Calculated properties

orthorhombic perovskite NdGaO3 by DFT (LDA) → lattice constant a 5.462 angstrom, b lattice parameter 7.628 angstrom, cell length c 5.365 angstrom; vs experimental value: a = 3.841 Å (perovskite, pseudocubic lattice parameter, on the paper's own axes)
InSb2S4Cl [C2/m] by HSE06, corrected for spin-orbit coupling → formation enthalpy -0.51 eV atom⁻¹
α-Dy2S3, geometry optimized with r2SCAN by r2SCANh (remark: 4f levels left out) → theoretical lowest direct bandgap 1.59 eV; vs experimental value: band gap = 1.77 eV (orthorhombic)
AgAuTe4 [P2/c, no. 13] by HSE06, corrected for spin-orbit coupling → theoretical bandgap energy 0.22 eV; vs experimental value: band gap = 0 eV (metallic, no gap)
double perovskite Cs2NaFeCl6 [Fm-3m, no. 225] by DFT (LDA) → formation enthalpy -1.66 eV atom⁻¹
Mn2ZnAs2 [P-3m1, no. 164] by LAK → theoretical lowest direct bandgap 1.09 eV
Na2CdGe2Se6 [Cc, no. 9] by optB88-vdW → lattice constant a 7.590 angstrom, b lattice parameter 13.345 angstrom, cell length c 12.251 angstrom, β 98.25 °
rock-salt ThC [Fm-3m, no. 225] by r2SCAN+D4 → formation enthalpy -0.42 eV atom⁻¹; vs experimental value: formation enthalpy = -29.6 kcal/mol (298.15 K, combustion calorimetry)
gamma'-MoC [P6_3/mmc, no. 194] by DFT-HSE06 → average volume per atom 10.2 Å^3/atom
YNiGe3 [Cmmm] by vdW-DF-cx → formation enthalpy -0.65 eV atom⁻¹
SmPd2Al3 [P6/mmm] by PBE+D3 → lattice constant a 5.373 angstrom, cell length c 4.192 angstrom; vs experimental value: a = 5.413, c = 4.2 Å (diffraction)
Nd3Te4 [I-43d, no. 220], geometry from r2SCAN plus rVV10 nonlocal correlation by HISS (remark: 4f levels left out) → theoretical bandgap energy 0.00 eV